Computed values

Calculations on Mg2CoWO6 (R3) with PBEsol+SOC yield a maximum local spin moment of 2.525 μB and a largest absolute orbital contribution to an atom's magnetic moment of 0.172 μB. With GGA-PBEsol, we obtain for orthorhombic CrBa2F6 (No. 64) (remark: doubtful: two programs disagree under PBEsol) a maximum local spin moment of 2.941 μB. With HSE, we obtain for the (001) surface plane of scheelite VTmO4 (film thickness 5.5 Å) a maximum local spin moment of 1.953 μB. Calculations on Tl2MnSnCl6 (R-3) with r²SCAN+rVV10 (remark: not the ground state) yield a maximum local spin moment of 4.536 μB. Calculations on the (001) surface plane of monoclinic MnInI3 (No. 12) (film thickness 10.6 Å) with HSE12 (remark: not the ground state) yield a maximum local spin moment of 4.571 μB. Calculations on the (010) surface of VO2 (P-1) (5.0 Å film) with HSE yield a maximum local spin moment of 1.538 μB. As measured, CeKS2 (R-3m) has an ordered moment of 0.32 μB (delafossite, rhombohedral, for Ce, 0.072 K, neutron powder diffraction). With PBEsol+U, we obtain for rhombohedral CeKS2 (No. 166) a maximum local spin moment of 0.989 μB. Calculations on the (010) surface plane of monoclinic CoBa2B2O6 (No. 12) (film thickness 7.9 Å) with HSE (remark: not the ground state) yield a maximum local spin moment of 2.692 μB.